First-principles data

CdZnTe2 [R3m, no. 160] / DFT-PBE / calculated band gap E_g: 1.00 eV
baddeleyite-type NbNO(010) [P2_1/c, no. 14], thickness t = 7.5 Å / HSE06@PBE / calculated band gap E_g: 1.94 eV; vs measured: NbNO (P21/c): optical gap = 2.1 eV (at an unstated temperature, on a film)
GeSiO4(010) [Cmmm, no. 65], thickness t = 9.2 Å / PBE0@PBE / calculated band gap E_g: 4.69 eV
ScInF6 [R-3, no. 148] / DFT-PBE / calculated band gap E_g: 5.89 eV
W3MoS4Se4 [Pm, no. 6] / GW (G0W0@PBE) / calculated band gap E_g: 1.26 eV
Zr3Te2S(10-10) [R32, no. 155], thickness t = 5.5 Å / HSE03 / calculated band gap E_g: 0.00 eV
GeSi5 [Imm2, no. 44] / GLLB-SC / calculated band gap E_g: 1.03 eV
PbGe3 [Cmcm, no. 63] / HSEsol / calculated band gap E_g: 0.00 eV
ScGaAl2O6 [R3, no. 146] / PBE0 / calculated band gap E_g: 7.23 eV
hexagonal Rb3Sb(0001) [P6_3/mmc, no. 194], thickness t = 22.3 Å / HSE06@PBE / calculated band gap E_g: 0.71 eV; vs measured: Rb3Sb (cubic, Li3Bi type, Fm-3m): band gap = 1.0 eV (p-type)
AlBP2(11-20) [P3m1, no. 156], thickness t = 3.5 Å / GLLB-SC / calculated band gap E_g: 2.37 eV
cuprite Cu2O(111), thickness t = 7.5 Å / PBE+U / calculated band gap E_g: 0.80 eV; vs measured: bulk Cu2O (Pn-3m): band gap = 2.0 eV (0 K)